Calculated properties

C2H6Ca (space group P21/c) by r2SCAN+SOC (remark: doubtful: it includes the strain energy of another functional's geometry) -> energy of formation -0.3 eV per atom
Cs2In3I2Br3 (space group C2/m) by DD-RSH-CAM -> computed smallest direct gap 3.712 eV
Ti-Nb-Mo-Co compound TiNbMoCo (space group Imm2) by PBEsol -> density of states within about 0.2 eV of the Fermi level 1.147 states/eV per atom, mean Fermi velocity 2.869 10⁵ m/s, shear modulus (Hill average) 64.14 GPa, Young's modulus (Hill average) 174.1 GPa, Poisson's ratio (Hill average) 0.357, longitudinal speed of sound in a polycrystal 5.864 km/s
zirconium iron arsenide (Zr2FeAs2) (space group P63/mmc) by HSE06 -> computed band gap 0.0 eV
lanthanum nickel oxide (LaNiO3) (space group Imma) by r2SCAN -> volume 11 Å³ per atom [lab value: LaNiO3 (R-3c): volume 11.25 Å³/atom (diffraction)]
Li-Mg-Re-Pd compound Li3MgRe2Pd18 (space group I4mm) by HSE06 -> density of states within about 0.4 eV of the Fermi level 0.677 states/eV per atom
C14H12N2Se4 (space group P-1), under an applied pressure of 2 GPa by r2SCAN+D3(BJ) -> volume 11 Å³ per atom
Lu3RuGa2Zn3 (space group P-62m) by r2SCAN -> elastic constant C44 60.97 GPa, longitudinal speed of sound in a polycrystal 3.860 km/s